Computed values

crystal	symmetry	system	observed	method	remark	volume per atom [Å³/atom]
Cr3Mo	Cmmm, no. 65	+3% strain applied along the [010] axis	-	SevenNet-l3i5 (machine-learned potential)	-	12.9
brookite titania	-	+2.4% isotropic strain within the (001) plane	unstrained TiO2 (Pbca): volume = 10.72 Å³/atom (diffraction)	rigid-ion Morse (force field)	-	11.1
AsW	I4_1md, no. 109	-	-	LDA	-	15.8
ScLuAl2O6	P-3m1	-	-	PET-OMat-S+D3(BJ) (machine-learned potential)	-	10.8
O5SbTa	Pm, no. 6	-	-	SevenNet-0 (machine-learned potential)	doubtful	14.2
Pb3ZrTi2O9	Pmm2	-	-	SevenNet-l3i5 (machine-learned potential)	-	14.5
In6O12W	R-3, no. 148	-	volume = 12.19 Å³/atom (diffraction)	r²SCAN	-	12.4
CoNi2Si6	I4/mmm, no. 139	-	-	r²SCAN+rVV10	-	12.6